Within Boltzmann equation in the hybrid HSE06, Li3NbS4 (space group P-43m) (temperature: 300) is found to have a HSE06-BTE ⟨κl⟩ at room temperature of 2.15 W/m-K, a LTC in the most thermally resistive direction at room temperature from the phonon Boltzmann equation at the HSE06 level of 2.15 W/m-K, a κL anisotropy (max/min) at room temperature from the HSE06 phonon BTE of 1.00, an average phonon broadening relative to mode frequency at room temperature from the BTE with the HSE06 hybrid functional of 6.71 % and a coherence fraction κC/κL at room temperature (HSE06, BTE) of 8.36 %.

Within r²SCAN+rVV10, NaCl-type HgTe is found to have an incompressibility of 58 GPa. When HgTe (F-43m) is measured, the bulk modulus is 45.5 GPa.

Within r2SCAN meta-GGA, AlZnSbTe (space group Pmn2_1) (temperature: 300) is found to have a lattice thermal conductivity along [001] at room temperature obtained by solving the BTE with r2SCAN force constants of 13.60 W/m-K.

SnCu2Pt5 (space group Pbam) was studied in r2SCAN meta-GGA, where its mean interband contribution to Im ε between 800 and 2500 nm equals 58.9, its average 700–1350 nm optical absorption per particle volume for a small spherical nanoparticle in water equals 3.3 μm² per μm³ and its average 400–700 nm optical absorption per particle volume for a small spherical nanoparticle in water equals 17.3 μm² per μm³.

Within Boltzmann equation in r²SCAN, MnTm6Ge2S14 (space group P3) (remark: without scattering by spins) is found to have a κph anisotropy (most conductive over least conductive direction) at room temperature in r2SCAN of 1.32, a lowest directional κL at room temperature (r2SCAN) of 1.45 W/m-K and an average lattice thermal conductivity at room temperature from the Boltzmann transport equation with r2SCAN of 1.61 W/m-K.

Within HSE06 hybrid DFT, SrNb6O16 (space group Amm2) is found to have a calculated E_gap of 3.14 eV.

Within r²SCAN+rVV10, a LaAsTe(111) slab (space group Pnma) is found to have an IP of 4.19 eV.

Na2Cs3I5 (space group Immm) was studied in G0W0@r²SCAN (with r²SCAN's spin-orbit coupling added), where its smallest direct bandgap in single-shot GW (G₀W₀) with spin–orbit effects equals 5.83 eV and its calculated minimum direct gap minus fundamental gap from G0W0 with spin-orbit coupling equals 0.00 eV.

Zn4MgS5 (space group Cmc2_1) was studied in r2SCAN meta-GGA, where its ρ equals 3.67 g/cm3, its decomposition energy (negative if stable) equals 13 meV atom⁻¹ and its cohesive energy Ec equals 3.35 eV/atom.

orthorhombic ZrCaO3 was studied in HSE06 hybrid DFT, where its calculated E_gap equals 5.64 eV.

Within r²SCANh, CaHfB2O6 (space group R-3) is found to have a total (electronic + ionic) dielectric constant of 10.3.

TiZnCsOF5 (space group Imma) was studied in HSE06 hybrid DFT, where its enthalpy of formation equals -3.06 eV/atom.

Within r2SCAN meta-GGA, InAu3Li6 (space group P2_1/m) is found to have a shear modulus G of 19 GPa and an elastic modulus of 49 GPa.

Within anisotropic Eliashberg theory in r²SCAN, Pd3Ge4 (space group R-3m) is found to have a superconducting transition temperature from anisotropic Eliashberg theory in r2SCAN, including any correction for spin-orbit coupling of 5.8 K.

Within Boltzmann equation in the hybrid HSE06, Zn2Cd2Te3Se (space group C2) is found to have a coherence fraction κC/κL at room temperature (HSE06, BTE) of 1.00 %, a κL anisotropy (max/min) at room temperature from the HSE06 phonon BTE of 1.06, a LTC in the most thermally resistive direction at room temperature from the phonon Boltzmann equation at the HSE06 level of 5.20 W/m-K, an average phonon broadening relative to mode frequency at room temperature from the BTE with the HSE06 hybrid functional of 1.30 % and a directionally averaged HSE06 κL at room temperature of 5.4 W/m-K.

RhNi2Ta (space group Amm2) was studied in r²SCAN+rVV10, where its calculated E_gap equals 0.00 eV.

Within r²SCANh, ZnNa2GeO4 (space group Pc) is found to have an enthalpy of formation of -1.90 eV/atom.

Within r²SCAN, from the Fermi surface, TiAl3 (space group I4/mmm) is found to have an average plasma frequency ωp of 3.34 eV.

Sc2NiAs (space group Amm2) was studied in r2SCAN meta-GGA, where its net magnetization equals 0.00 μB per atom.

Within Boltzmann equation in r²SCAN, In2GeTe (space group I-42d) is found to have a Wigner coherence term as a fraction of the total lattice thermal conductivity at room temperature (r2SCAN, Boltzmann transport) of 1.78 %, a lattice thermal conductivity anisotropy ratio κ_max/κ_min at room temperature (BTE, r2SCAN) of 1.11, a smallest principal value of the lattice thermal conductivity tensor at room temperature from the Boltzmann transport equation with r²SCAN of 5.15 W/m-K, a mean phonon Γ/ω (r2SCAN, 300 K) of 1.0 % and an average lattice thermal conductivity at room temperature from the Boltzmann transport equation with r2SCAN of 5.51 W/m-K.

CdCu2SiTe3S (space group Cm) was studied in r2SCAN meta-GGA, where its cell volume per atom equals 25.5 A^3/atom.

chalcopyrite ZnGeAs2 was studied in Boltzmann equation in r²SCAN, where its Wigner coherence term as a fraction of the total lattice thermal conductivity at room temperature (r2SCAN, Boltzmann transport) equals 1.25 %, its lattice thermal conductivity anisotropy ratio κ_max/κ_min at room temperature (BTE, r2SCAN) equals 1.05, its smallest principal value of the lattice thermal conductivity tensor at room temperature from the Boltzmann transport equation with r²SCAN equals 19.30 W/m-K, its mean relative spectral width of the phonon modes at room temperature from Boltzmann transport theory at the r²SCAN level equals 0.69 % and its average lattice thermal conductivity at room temperature (r2SCAN) equals 19.6 W/m-K. As measured, it has a thermal conductivity of 0.11 W/(cm K) (300 K).

AlSiCN (space group P3m1) was studied in r2SCAN meta-GGA, where its electronic dielectric permittivity εel (r2SCAN meta-GGA) equals 5.35.

PrAsTe (space group Pnma) was studied in r2SCAN meta-GGA, where its cell volume per atom equals 28.0 A^3/atom. As measured, it has a volume of 26.90 Å³/atom (153 K, diffraction).